{"formula": "FeCo3Pd2", "sg": "P-3m1", "case": "(10-10) surface, 6.8 Å film", "xc": "PBEsol", "DOS within ~0.2 eV of EF [states/eV per atom]": 1.050, "spin polarization around the Fermi energy [%]": -65.02, "maximum local spin moment [μB]": 2.702}
{"formula": "HfS₃", "sg": "P2₁/m", "case": "Ti_Hf, 1 of 8 replaced", "xc": "SCAN", "remark": "doubtful: it includes the strain energy of another functional's geometry", "ΔE_sub [eV]": 0.97}
{"formula": "Hg₂ZnTe₃", "sg": "Cc", "xc": "PET-OMAD-S (machine-learned potential)", "average volume per atom [Å3/atom]": 32.2}
{"formula": "(100)-oriented TiNi₂Si₂ surface", "sg": "P4/nmm", "case": "slab thickness = 7.1 Å", "xc": "WC", "remark": "doubtful: it includes the strain energy of another functional's geometry", "surface energy σ [J m-2]": 2.15}
{"formula": "(110)-oriented orthorhombic PtGe surface", "case": "slab thickness = 9.4 Å", "xc": "HSE03", "theoretical bandgap [eV]": 0.00, "experiment": "bulk PtGe (Pnma): band gap = 0 eV (a metal, no gap)"}
{"formula": "Pt₂Pd", "sg": "I4/mmm", "case": "neutral Vac_Pt, cell size N_atoms = 27", "xc": "PBEsol", "DOS within ~0.4 eV of EF [states/eV per atom]": 1.500}
{"formula": "ordered Mg₀.₅Hg₀.₅O", "sg": "R3̄m", "case": "Bi_Hg, 1 of 13 replaced", "xc": "B3LYP", "theoretical width of the largest electronic gap close to EF [eV]": 1.256, "theoretical HOMO-LUMO energy gap ΔEHL [eV]": 1.132, "total spin magnetic moment of the cell [μB]": 1, "maximum local spin moment [μB]": 0.100}
{"formula": "TiVNi₂Si₃Ge", "sg": "C2/m", "xc": "r2SCAN", "mass per unit volume [g/cm^3]": 6.184, "average nearest-neighbor distance [Å]": 2.517, "cell length a [Å]": 6.920, "b-axis length [Å]": 7.315, "c [Å]": 5.240, "interaxial angle β in the conventional cell [degrees]": 130.9}
{"formula": "(010)-oriented In₂SnTeO₈ surface", "sg": "Cmmm", "case": "slab thickness = 3.5 Å", "xc": "HSE06", "VBM depth below vacuum [eV]": 7.49}
{"formula": "(001)-oriented NaTlO₂ surface", "sg": "I4₁/amd", "case": "slab thickness = 9.4 Å", "xc": "GAM", "remark": "doubtful: it includes the strain energy of another functional's geometry", "surface energy σ [J m-2]": 0.65}
{"formula": "MgSc₄Zr", "sg": "P4/mmm", "xc": "PBEsol", "elastic constant C33 [GPa]": 80.25, "elastic constant C44 [GPa]": 51.49, "VRH Poisson's ratio": 0.274, "longitudinal sound speed in the polycrystalline material [km/s]": 5.347, "shear sound speed (polycrystalline) [km/s]": 2.986, "θD^el [K]": 347.9}
{"formula": "Be₂AsN₃", "sg": "Cmc2₁", "xc": "PET-OMat-S (machine-learned potential)", "ΔHf [eV/atom]": -0.59}
{"formula": "Ta₃MnRu₂", "sg": "P4/mmm", "xc": "PBEsol", "average volume per atom [Å3/atom]": 15.0}
{"formula": "InSbSe₃", "sg": "Cmc2₁", "case": "two-dimensional crystal, 1 layer thick", "xc": "SCAN", "electron affinity (EA) [eV]": 4.70}
{"formula": "TiRhZn", "sg": "P3̄m1", "xc": "PET-MAD-S 1.6 (machine-learned potential)", "ΔHf [eV/atom]": -0.64}
{"formula": "Ba₃Cu₃Si₂", "sg": "R3̄m", "case": "neutral Vac_Si, cell size N_atoms = 32", "xc": "r2SCAN", "average outward displacement of the defect's nearest neighbors [Å]": -0.016, "largest displacement of a host atom [Å]": 0.358}
{"formula": "Ra₂SrPtO₆", "sg": "Fm3̄m", "xc": "PET-MAD-S 1.6 (machine-learned potential)", "longitudinal sound speed in the polycrystalline material [km/s]": 4.431, "shear sound speed (polycrystalline) [km/s]": 2.362, "θD^el [K]": 309.9}
{"formula": "InAl₂Se₃", "sg": "C2/m", "xc": "rev-vdW-DF2", "effective mass of electrons [m_0]": 0.26}
{"formula": "ordered TaW₁.₅Mo₁.₅", "sg": "Pmm2", "case": "neutral Oᵢ, cell size N_atoms = 32", "xc": "r2SCAN", "largest displacement of a host atom [Å]": 0.326}
{"formula": "Mn₃Cu₃Se₈", "sg": "R3̄m", "case": "neutral Mn_Cu (4-fold site), 28-atom cell, μi = μi(pure element)", "xc": "SevenNet-l3i5 (machine-learned potential)", "defect formation enthalpy ΔHf [eV]": -0.39}
{"formula": "NpOS", "sg": "P4/nmm", "xc": "r2SCAN", "remark": "doubtful", "DOS within ~0.4 eV of EF [states/eV per atom]": 0.799, "spin polarization around the Fermi energy [%]": 99.62}
{"formula": "Mn₆ZnGeN₂", "sg": "P4/mmm", "xc": "r2SCAN", "cell length a [Å]": 3.998, "c [Å]": 7.932}
{"formula": "(001)-oriented orthorhombic CaNbO₃ surface", "case": "slab thickness = 5.5 Å", "xc": "BLYP", "work function Φ [eV]": 1.71}
{"formula": "Ta4Nb2V", "sg": "P21/m", "xc": "PBEsol", "average volume per atom [Å3/atom]": 17.0}
{"formula": "(001)-oriented CsBH₄ surface", "sg": "F4̄3m", "case": "slab thickness = 10.8 Å", "xc": "r2SCAN", "VBM depth below vacuum [eV]": 6.71}
{"formula": "RuPN", "sg": "Pmn2₁", "xc": "PBEsol", "average volume per atom [Å3/atom]": 11.3}
{"formula": "VW₄O₁₂", "sg": "I4/mmm", "xc": "HSE06", "maximum local spin moment [μB]": 2.042}
{"formula": "(010)-oriented Ba₄Sr₂Ca₃ surface", "sg": "C2/m", "case": "slab thickness = 9.3 Å", "xc": "PBEsol", "surface energy σ [J m-2]": 0.41}
{"formula": "(110)-oriented BaY₂Ag₃ surface", "sg": "P4/mmm", "case": "slab thickness = 7.9 Å", "xc": "r2SCAN", "surface energy σ [J m-2]": 0.83}
{"formula": "Ga₃NPSb", "sg": "C2", "case": "Te_Sb, 1 of 5 replaced", "xc": "r2SCAN", "cell length a [Å]": 5.386, "b-axis length [Å]": 16.05, "c [Å]": 3.797, "average of the 4 shortest interatomic distances from the doping site [Å]": 2.640, "ΔV/V (per-atom volumes) [%]": 0.522}
{"formula": "(110)-oriented MgWRh₂ surface", "sg": "P4/mmm", "case": "slab thickness = 4.0 Å", "xc": "HSE06", "DOS within ~0.2 eV of EF [states/eV per atom]": 0.655}
{"formula": "Ni3Cu4", "sg": "C2/m", "xc": "LDA", "DOS within ~0.2 eV of EF [states/eV per atom]": 0.808}